Simulation summary

intermetallic FePt3Ni2 (space group Pmmm, no. 47) | MACE-MPA-0 (machine-learned potential) | formation energy -0.15 eV atom⁻¹
ordered CGe2.5Si2.5 (space group P3m1, no. 156) | PBEsol | formation energy 0.38 eV atom⁻¹
SnGe4SiN8 (space group C2/m, no. 12), +2.4% biaxial (010) strain at constant perpendicular cell length | PBE | calculated direct gap Eg,dir 0.630 eV
Li4YTaO6 (space group C2), +1.6% uniaxial strain along [100] | SevenNet-0 (machine-learned potential) | strain energy 0.617 meV per atom | σ (uniaxial, tension positive) 1.150 GPa
ScNbO4 (scandium niobium oxide) (space group P-4m2, no. 115) | PBE | V/N 10.8 Å^3/atom
intermetallic MgZn2 (space group C2/c, no. 15) | PBE | formation energy -0.05 eV atom⁻¹; vs observed: MgZn2 (P63/mmc): formation enthalpy -32.7 kJ/mol (298 K, tin solution calorimetry)
NaFeTlO3 (sodium iron thallium oxide) (space group Fddd, no. 70) | PBE+U | formation energy -1.39 eV atom⁻¹
ScSbSeTe2, 2D form | LDA | electron affinity 4.50 eV